{"formula": "C14 TaFe₂", "measured": "formation enthalpy -13.8 kcal/mol (298 K)", "xc": "optB88-vdW", "E_f [eV atom⁻¹]": -0.22}
{"formula": "GdN", "sg": "Fm3̄m", "measured": "volume 15.62 Å³/atom (diffraction)", "xc": "PBE0", "V/N [Å³ per atom]": 15.4}
{"formula": "ZnTe", "case": "on the r2SCAN+rVV10 structure", "measured": "refractive index 2.7 (n_infinity, electronic long-wavelength limit)", "xc": "r²SCAN+rVV10 with independent particles and G0W0's gap, at 589 nm", "n": 2.87, "optical birefringence": 0.000}
{"formula": "Co₃S₄", "sg": "Fd3̄m", "xc": "vdW-DF-cx", "magnetic moment per atom [μB per atom]": 0.00}
{"formula": "thortveitite-type Mn₂P₂O₇", "xc": "r²SCAN+U", "remark": "in its own antiferromagnetic order", "magnetic moment per atom [μB per atom]": 0.00}
{"formula": "β-K3AlF6", "sg": "I4/m", "xc": "r²SCAN+rVV10", "lattice parameter along the a axis [Å]": 13.164, "c-axis length [Å]": 8.518}
{"formula": "Rb(H2SeO3)(HSeO3)", "sg": "P212121", "measured": "a = 5.919, b = 6.252, c = 17.951 Å (diffraction, on the paper's own axes)", "xc": "rVV10", "lattice parameter along the a axis [Å]": 5.926, "unit cell dimension b [Å]": 6.246, "c-axis length [Å]": 17.797}
{"formula": "IrS₂", "sg": "Pnma", "measured": "a = 19.791, b = 3.567, c = 5.624 Å (diffraction, on the paper's own axes)", "xc": "r²SCANh", "lattice parameter along the a axis [Å]": 19.836, "unit cell dimension b [Å]": 3.571, "c-axis length [Å]": 5.636}
{"formula": "Cr₃C₂", "sg": "Pnma", "xc": "revPBE+D3", "magnetic moment per atom [μB per atom]": 0.00}
{"formula": "sphene (CaTiSiO₅)", "sg": "C2/c", "xc": "AM05", "G (polycrystalline average) [GPa]": 72.7, "isotropic Young's modulus [GPa]": 183, "isotropic Poisson's ratio": 0.255, "C11 [GPa]": 181, "C12 [GPa]": 75.4, "C13 [GPa]": 58.9}
{"formula": "RbAuCl₄", "sg": "C2/c", "case": "on the r2SCAN+rVV10 structure", "xc": "QSGW", "calculated lowest direct bandgap [eV]": 5.44}
{"formula": "cubic RbMnF₃", "measured": "static permittivity 9.02 (300 K, from infrared reflection analysis, infrared reflectivity)", "xc": "DFT-PBE", "static k value": 10.4}
{"formula": "B33 ZrNi", "sg": "Cmcm", "measured": "a = 3.262, b = 9.972, c = 4.103 Å (orthorhombic Cmcm, 300 K, powder XRD, on the paper's own axes)", "xc": "B3LYP", "lattice parameter along the a axis [Å]": 3.279, "unit cell dimension b [Å]": 10.143, "c-axis length [Å]": 4.081}
{"formula": "Hg₃AsS₄Cl", "sg": "P6₃mc", "measured": "a = 7.451, c = 9.003 Å (hexagonal)", "xc": "vdW-DF2", "lattice parameter along the a axis [Å]": 7.857, "c-axis length [Å]": 9.410}
{"formula": "B2 LaMg", "sg": "Pm-3m", "measured": "a = 3.97 Å (CsCl type)", "xc": "revPBE", "lattice parameter along the a axis [Å]": 4.004}
{"formula": "bct In", "measured": "a = 4.594 Å (face-centred tetragonal, face-centred tetragonal cell)", "xc": "DFT-r2SCAN", "lattice parameter along the a axis [Å]": 3.286, "c-axis length [Å]": 4.871}
{"formula": "C14 Laves phase NbFe₂", "sg": "P6₃/mmc", "xc": "DFT-PBEsol", "μ_spin(Nb) [Bohr magnetons]": 0.10, "μ_spin(Fe) [Bohr magnetons]": 0.89}
{"formula": "Nb₄AlC₃ MAX phase", "xc": "vdW-DF-cx", "V/N [Å³ per atom]": 12.8}
{"formula": "fluorite CdF2", "sg": "Fm-3m", "measured": "electronic permittivity 2.4 (fluorite)", "xc": "r²SCAN0", "electronic contribution to the dielectric constant": 2.43}
{"formula": "alpha-SnSe", "measured": "formation enthalpy -21.7 kcal/mol (298 K, hot-zone calorimetry)", "xc": "AM05", "E_f [eV atom⁻¹]": -0.43}
{"formula": "Pb₄V₂O₄(Se₂O₅)(SeO₃)₄", "sg": "Fdd2", "measured": "a = 12.215, b = 25.029 Å (single crystal, 296 K, single-crystal X-ray diffraction, on the paper's own axes)", "xc": "DFT-HSE06", "lattice parameter along the a axis [Å]": 12.468, "unit cell dimension b [Å]": 25.670, "c-axis length [Å]": 13.298}
{"formula": "Cs₃Bi₂Br₉", "sg": "P3̄m1", "measured": "volume 38.79 Å³/atom (diffraction)", "xc": "DFT-HSE06", "V/N [Å³ per atom]": 41.2}
{"formula": "lead chlorapatite (Pb₅(PO₄)₃Cl)", "measured": "volume 15.14 Å³/atom (diffraction)", "xc": "BLYP", "V/N [Å³ per atom]": 16.6}
{"formula": "MnP-type NiSi", "sg": "Pnma", "measured": "a = 5.186, b = 3.331, c = 5.625 Å (powder X-ray diffraction, on the paper's own axes)", "xc": "DFT-HSE06", "lattice parameter along the a axis [Å]": 5.100, "unit cell dimension b [Å]": 3.352, "c-axis length [Å]": 5.516}